Calculations on I_Se (site 1 of 3) in rhombohedral Be2 S4 Se3 Zn5 in R3m, #160 (on 1 of 9 sublattice sites) with DFT (r2SCAN) yield a cell length a of 3.797 Å, a unit cell dimension c of 66.06 Å, a mean dopant-site bond length (CN = 4) of 2.787 Å and a change in average atomic volume of 1.343 %.
With r2SCAN+D3(BJ), we obtain for trigonal Mo3 Se7 Ta1 Te1 in P3m1, #156 a cell length a of 3.369 Å and a unit cell dimension c of 26.13 Å.
Calculations on Co substituting for Ca in scheelite-type CaMoO4 in I41/a (25% Co) with hybrid DFT (HSE06) yield a cell length a of 5.228 Å, a unit cell dimension c of 11.34 Å, a mean dopant-site bond length (CN = 8) of 2.468 Å and a change in average atomic volume of -1.678 %.
Calculations on monoclinic Al1 As5 Ga4 in Cm, #8 with DFT (r2SCAN) yield a cell length a of 13.30 Å, a lattice constant b of 4.012 Å and a unit cell dimension c of 9.818 Å.
Calculations on Ag_Zn (next to 4 Pt and 4 Zn) in cubic Pt1 Zn2 Zr1 in F4̄3m, #216 (on 1 of 16 sublattice sites) with DFT (r2SCAN) yield a cell length a of 6.383 Å, a mean dopant-site bond length (CN = 8) of 2.807 Å and a change in average atomic volume of 0.720 %.
Calculations on ZnTiN2 in I-42d with DFT (r2SCAN) yield a cell length a of 4.576 Å and a unit cell dimension c of 9.133 Å.
With DFT (r2SCAN), we obtain for YTlSeTe in R3m a cell length a of 4.292 Å and a unit cell dimension c of 24.31 Å.
With DFT (r2SCAN), we obtain for Mn_V in orthorhombic Al1 O4 V1 Zn1 in Imma, #74 (on 1 of 4 sublattice sites) a cell length a of 5.739 Å, a lattice constant b of 5.797 Å, a unit cell dimension c of 8.428 Å, a mean dopant-site bond length (CN = 6) of 2.010 Å and a change in average atomic volume of -0.201 %.
Calculations on Zr_Hf in orthorhombic Hf1 Si1 W1 in Pnma, #62 (on 1 of 8 sublattice sites) with DFT (r2SCAN) yield a cell length a of 6.908 Å, a lattice constant b of 3.510 Å, a unit cell dimension c of 8.161 Å, a mean dopant-site bond length (CN = 15) of 3.084 Å and a change in average atomic volume of 0.296 %.
Calculations on Pt_Pd in monoclinic Pd1 Sn4 in C2/m, #12 (on 1 of 6 sublattice sites) with DFT (PBEsol) yield a cell length a of 9.164 Å, a lattice constant b of 9.136 Å, a unit cell dimension c of 5.619 Å, a mean dopant-site bond length (CN = 8) of 2.798 Å and a change in average atomic volume of 0.065 %.
With DFT (r2SCAN), we obtain for SrAs in P-6m2 a cell length a of 4.856 Å and a unit cell dimension c of 6.093 Å.
Calculations on Ag substituting for Mg (site 3 of 3) in Mg6ZnO7 in I4/mmm (16.7% Ag) with DFT (r2SCAN) yield a cell length a of 2.986 Å, a unit cell dimension c of 31.34 Å, a mean dopant-site bond length (CN = 6) of 2.279 Å and a change in average atomic volume of 7.099 %.
Calculations on Br_Cl (next to 3 K, 1 Rb and 2 Tl) in monoclinic Cl4 K2 Rb1 Tl1 in P2/m, #10 (on 1 of 16 sublattice sites) with hybrid DFT (HSE06) yield a cell length a of 7.930 Å, a lattice constant b of 4.580 Å, a unit cell dimension c of 7.961 Å, a mean dopant-site bond length (CN = 6) of 3.311 Å and a change in average atomic volume of 0.906 %.
Calculations on monoclinic As3 P1 Ru2 in Pm, #6 with DFT (r2SCAN) yield a cell length a of 5.360 Å, a lattice constant b of 2.973 Å and a unit cell dimension c of 6.130 Å.
Calculations on tetragonal Ge9 Si2 Sn1 in P4̄m2, #115 with DFT (r2SCAN) yield a cell length a of 4.035 Å and a unit cell dimension c of 17.12 Å.
Calculations on orthorhombic Cd2 Mg2 S5 Zn1 in Imm2, #44 with DFT (r2SCAN) yield a cell length a of 4.016 Å, a lattice constant b of 4.019 Å and a unit cell dimension c of 28.56 Å.
With hybrid DFT (HSE06), we obtain for Sb_Bi in rhombohedral Bi1 Li1 O6 Sc2 in R3, #146 (25% Sb-doped) a cell length a of 5.338 Å, a unit cell dimension c of 14.54 Å, a mean dopant-site bond length (CN = 6) of 1.991 Å and a change in average atomic volume of -1.038 %.
Calculations on Sc_Sn in ilmenite ZnSnO₃ (25% Sc-doped) with DFT (r2SCAN) yield a cell length a of 5.286 Å, a unit cell dimension c of 14.02 Å, a mean dopant-site bond length (CN = 6) of 2.118 Å and a change in average atomic volume of -0.796 %.
Calculations on Hg_Al (next to 6 Al, 1 Co, 1 Cu and 3 Rh) in trigonal Al6 Co1 Cu2 Rh1 in P3m1, #156 (on 1 of 18 sublattice sites) with DFT (PBEsol) yield a cell length a of 4.079 Å, a unit cell dimension c of 10.12 Å, a mean dopant-site bond length (CN = 11) of 2.831 Å and a change in average atomic volume of 1.343 %.
Calculations on Bi_Se (next to 1 Se) in monoclinic La1 Se2 in P2₁/c, #14 (on 1 of 16 sublattice sites) with DFT (r2SCAN) yield a cell length a of 8.751 Å, a lattice constant b of 4.274 Å, a unit cell dimension c of 8.555 Å, a mean shortest interatomic distance from the doping site of 2.743 Å and a change in average atomic volume of 1.041 %.
Calculations on La_Y (13-fold site) in tetragonal Mg1 Y2 in P4/mmm, #123 (on 1 of 16 sublattice sites) with DFT (r2SCAN) yield a cell length a of 3.743 Å, a unit cell dimension c of 12.80 Å, a mean dopant-site bond length (CN = 13) of 3.614 Å and a change in average atomic volume of 0.412 %.
Calculations on W_Mo in hexagonal Mo1 S2 Te2 Ti1 in P6̄m2, #187 (on 1 of 4 sublattice sites) with rev-vdW-DF2 yield a cell length a of 3.437 Å, a unit cell dimension c of 12.70 Å, a mean dopant-site bond length (CN = 6) of 2.722 Å and a change in average atomic volume of 0.131 %.
Calculations on Pt3Se4 in R-3m with r2SCAN+rVV10 yield a cell length a of 3.741 Å and a unit cell dimension c of 34.62 Å.
With r2SCAN+D3(BJ), we obtain for orthorhombic Sb₂Se₃ a cell length a of 12.00 Å, a lattice constant b of 3.983 Å and a unit cell dimension c of 11.55 Å. Experiment gives it a = 11.775, b = 3.975, c = 11.626 Å (orthorhombic, 300 K, Pnma setting, powder XRD, on the paper's own axes).